[r2SCAN+rVV10] Al3SbO6 (space group P-3, #147): cell volume per atom = 11.1 A^3/atom
[r2SCAN meta-GGA] NiSiN2 (space group Pna2_1, #33): cell volume per atom = 10.0 A^3/atom
[r2SCAN meta-GGA] Sc2NbO5 (space group P-1): cell volume per atom = 11.9 A^3/atom
[r2SCAN meta-GGA] Ta4V13Cr3B16 (space group Pmmm, #47): cell volume per atom = 10.0 A^3/atom
[r2SCAN+rVV10] BiNbSe4 (space group P2_1/c, #14): cell volume per atom = 26.9 A^3/atom
[r2SCAN meta-GGA] Rb2PtHg (space group P-3m1): cell volume per atom = 37.6 A^3/atom
[r2SCAN meta-GGA] RbN (space group Pmmm, #47): cell volume per atom = 33.7 A^3/atom
[r2SCAN meta-GGA] Mn3Zn2Ge5 (space group Cmcm, #63): cell volume per atom = 17.9 A^3/atom
[r2SCAN meta-GGA] NbRuIn2Sn3 (space group P-42_1m, #113): cell volume per atom = 22.0 A^3/atom
[r2SCAN+U] Cu4VO4 (space group Pban, #50): cell volume per atom = 10.8 A^3/atom
[r2SCAN meta-GGA] SrScCoRuAg (space group P21/m): cell volume per atom = 22.2 A^3/atom
[r2SCAN meta-GGA] LaCoSn (space group P6_3/mmc, #194): cell volume per atom = 24.9 A^3/atom
[r2SCAN meta-GGA] Pt3HgCd2 (space group Cmcm): cell volume per atom = 17.2 A^3/atom
[r2SCAN+rVV10] MgZnS2 (space group I-42d): cell volume per atom = 20.9 A^3/atom
[DFT (PBEsol)] TiMoPt2 (space group Cmcm, #63): cell volume per atom = 14.9 A^3/atom
[r2SCAN+rVV10] MgSc2WTe6 (space group P1, #1): cell volume per atom = 28.0 A^3/atom
[r2SCAN meta-GGA] MnCo2B4 (space group Immm, #71): cell volume per atom = 7.7 A^3/atom
[r2SCAN meta-GGA] AgGeF3 (space group P3, #143): cell volume per atom = 14.5 A^3/atom
[r2SCAN+rVV10] LaBN2 (space group P-1, #2): cell volume per atom = 12.6 A^3/atom [experiment: volume = 12.64 Å³/atom (diffraction)]
[r2SCAN+rVV10] MgAuInSe2 (space group I4/mmm, #139): cell volume per atom = 21.4 A^3/atom
[r2SCAN meta-GGA] BeTl2GeSb4 (space group I-4, #82): cell volume per atom = 30.8 A^3/atom
[r2SCAN+rVV10] CuCoAuSe3 (space group P2_1/c, #14), spin polarization neglected: cell volume per atom = 17.4 A^3/atom
[r2SCAN meta-GGA] ThMn2AlGe (space group I4mm, #107): cell volume per atom = 19.3 A^3/atom
[r2SCAN meta-GGA] SrIn2RuO6 (space group P2_1/c, #14): cell volume per atom = 12.6 A^3/atom
[r2SCAN+rVV10] Ni2CuC2 (space group R-3m, #166): cell volume per atom = 9.4 A^3/atom
[r2SCAN meta-GGA] YGeO3 (space group P21/c): cell volume per atom = 14.4 A^3/atom
[r2SCAN meta-GGA] Sr2GeO3 (space group P-1, #2): cell volume per atom = 18.2 A^3/atom
[r2SCAN meta-GGA] V8Cr4Ni3Si (space group Cmmm, #65): cell volume per atom = 12.4 A^3/atom
[r2SCAN+rVV10] TaNb2Te5 (space group P6_3/mmc, #194): cell volume per atom = 25.9 A^3/atom
[r2SCAN+rVV10] Cr2IrSe5 (space group Pnma, #62): cell volume per atom = 19.8 A^3/atom
[r2SCAN meta-GGA] CaPt3P2F2 (space group C2/m, #12): cell volume per atom = 17.3 A^3/atom
[r2SCAN+rVV10] SnIrTeSe6 (space group P-31m): cell volume per atom = 24.7 A^3/atom